K3Nb2S11 (C2/c): theory against experiment

### Volume
| source | value | notes |
|---|---|---|
| expt. | 26.06 Å³/atom | diffraction |
| DFT (PBEsol) | 25.82 Å³/atom | calculated |
| PET-OMAD-S (machine-learned potential) | 25.83 Å³/atom | calculated |
| r2SCAN+rVV10 | 25.87 Å³/atom | calculated |